PBE+D3 predicts that cubic cesium lead trichloride has an E_f of -1.65 eV atom⁻¹.

Experiment gives LiF (Fm-3m) a formation enthalpy of -616 kJ/mol (298 K). optB88-vdW gives LiF (Fm-3m) an E_f of -3.17 eV atom⁻¹.

r²SCAN+rVV10 gives full-Heusler SnHfRu2 an E_f of -0.71 eV atom⁻¹.

r²SCAN+D4 predicts that orthorhombic strontium indium oxide (Pnma) has an E_f of -2.29 eV atom⁻¹.

Measurements on BeS (F-43m) find a formation enthalpy of -56 kcal/mol, or -1.21 eV/atom (zincblende, 298.15 K, solution calorimetry). r²SCAN+rVV10 gives zinc blende beryllium sulphide an E_f of -1.24 eV atom⁻¹.

BLYP predicts that Dy3Ga5O12 (Ia-3d) has an E_f of -2.59 eV atom⁻¹.

r²SCANh predicts that cubic Mo4GaS8 has an E_f of -0.95 eV atom⁻¹.

Measurements on CdSnAs2 (I-42d) find a formation enthalpy of -60.7 kJ/mol. r²SCAN+D3 gives chalcopyrite cadmium tin diarsenide (I-42d) an E_f of -0.19 eV atom⁻¹.

In the lab, Li2Te (Fm-3m) shows a formation enthalpy of -355.64 kJ/mol (298.15 K). PET-OMat (a learned potential that was trained on PBE), at its own relaxed structure and not DFT's predicts that antifluorite dilithium telluride (Fm-3m) has an E_f of -1.05 eV atom⁻¹.

r²SCAN, corrected for spin-orbit coupling predicts that BiSbTeSe2 (R3m) has an E_f of -0.26 eV atom⁻¹.

rev-vdW-DF2 predicts that C14 Mn2Sc (P6_3/mmc) has an E_f of -0.20 eV atom⁻¹.

When Cs2CO3 (P21/c) is measured, the formation enthalpy is -271.88 kcal/mol (298 K). optB86b-vdW gives monoclinic caesium carbonate (P2_1/c) an E_f of -1.89 eV atom⁻¹.

As measured, BaC2 (I4/mmm) has a formation enthalpy of -18 kcal/mol, or -0.26 eV/atom (298 K). LDA predicts that tetragonal barium acetylide has an E_f of 0.20 eV atom⁻¹.

r²SCAN+D3 predicts that half-Heusler NiYSb has an E_f of -1.01 eV atom⁻¹.

revPBE gives tetragonal Rh2GdSi2 (I4/mmm) an E_f of -1.09 eV atom⁻¹.

In experiments on K2WO4 (C2/m), the formation enthalpy is -1510.3 kJ/mol. HSE06 gives monoclinic potassium wolframate (C2/m) an E_f of -2.20 eV atom⁻¹.

In experiments on Fe2Ta (P63/mmc), the formation enthalpy is -13.8 kcal/mol (298 K). r²SCAN+rVV10, corrected for spin-orbit coupling gives hexagonal Laves phase Fe2Ta an E_f of -0.10 eV atom⁻¹.

Measurements on GaRu (Pm-3m) find a formation enthalpy of -70.8 kJ/mol (give or take 0.024, by direct synthesis calorimetry). r²SCAN predicts that CsCl-type GaRu has an E_f of -0.33 eV atom⁻¹.

When Ga2Y (P6/mmm) is measured, the formation enthalpy is -204.3 kJ/mol (powder, high-temperature direct synthesis calorimetry). revPBE+D3 gives hexagonal Ga2Y (P6/mmm) an E_f of -0.73 eV atom⁻¹.

In the lab, YB4 (P4/mbm) shows a formation enthalpy of -261.7 kJ/mol, or -0.5425 eV/atom (UB4 type, 298 K, reaction calorimetry with Pt). vdW-DF2 gives tetragonal yttrium tetraboride (P4/mbm) an E_f of -0.56 eV atom⁻¹.

Measurements on ZnSnAs2 (I-42d) find a formation enthalpy of -58.6 kJ/mol, or -0.152 eV/atom. rVV10 gives chalcopyrite zinc tin diarsenide an E_f of -0.17 eV atom⁻¹.

r²SCAN, corrected for spin-orbit coupling gives mixed-valence perovskite AuCsBr3 an E_f of -1.04 eV atom⁻¹.

r²SCAN+D3 predicts that bixbyite-type thulium sesquisulfide has an E_f of -2.42 eV atom⁻¹.

r²SCAN gives Ga4SnS7 (Pc) an E_f of -0.78 eV atom⁻¹.